First-principles data

tetragonal HfZrTa2Si2 (I4mm, tetragonal)
functional: HSE
remark: without LO-TO splitting
highest phonon wavenumber at q = 0 (without LO–TO splitting): 365 cm-1

trigonal WTa2V3C3 (P3m1, trigonal)
functional: GGA-PBEsol
remark: without LO-TO splitting
highest phonon wavenumber at q = 0 (without LO–TO splitting): 685 cm-1

Ta5Pd (Cmmm)
functional: MACE-MPA-0 (machine-learned potential)
remark: without LO-TO splitting
highest phonon wavenumber at q = 0 (without LO–TO splitting): 158 cm-1

rhombohedral YInTe2 (R-3m, rhombohedral)
functional: GGA-PBEsol
remark: without LO-TO splitting
highest phonon wavenumber at q = 0 (without LO–TO splitting): 182 cm-1

rock-salt titanium carbide, +2% uniaxial strain along [111], other dimensions held
functional: HISS
remark: without LO-TO splitting
highest phonon wavenumber at q = 0 (without LO–TO splitting): 515 cm-1

tetragonal K2CdSnS4 (I-42m, tetragonal), +1.5% biaxial strain in the (110) plane, other dimensions held
functional: r²SCAN
remark: without LO-TO splitting
highest phonon wavenumber at q = 0 (without LO–TO splitting): 350 cm-1

Te2Se (R3m), +2.4% biaxial strain in the (0001) plane
functional: rev-vdW-DF2
remark: without LO-TO splitting
highest phonon wavenumber at q = 0 (without LO–TO splitting): 182 cm-1

tetragonal AgHg2AlTe4 (I-42m, tetragonal), at 1.5 GPa
functional: PET-OMat-S (machine-learned potential)
remark: without LO-TO splitting
highest phonon wavenumber at q = 0 (without LO–TO splitting): 298 cm-1

orthorhombic V9Ti2Re (Cmmm, orthorhombic), +1% biaxial strain in the (010) plane
functional: r²SCAN
remark: without LO-TO splitting
highest phonon wavenumber at q = 0 (without LO–TO splitting): 272 cm-1

rhombohedral NaPt2S3 (R-3m, rhombohedral)
functional: vdW-DF2
remark: without LO-TO splitting
highest phonon wavenumber at q = 0 (without LO–TO splitting): 306 cm-1

orthorhombic zinc germanium phosphide (Pna2_1, orthorhombic)
functional: r²SCAN
remark: without LO-TO splitting
highest phonon wavenumber at q = 0 (without LO–TO splitting): 395 cm-1
measured: ZnGeP2 (I-42d): highest zone-centre phonon = 399 cm⁻¹ (optical phonon spectroscopy)

hexagonal Nb4B2SnGe (P-6m2, hexagonal)
functional: GGA-PBEsol
remark: without LO-TO splitting
highest phonon wavenumber at q = 0 (without LO–TO splitting): 633 cm-1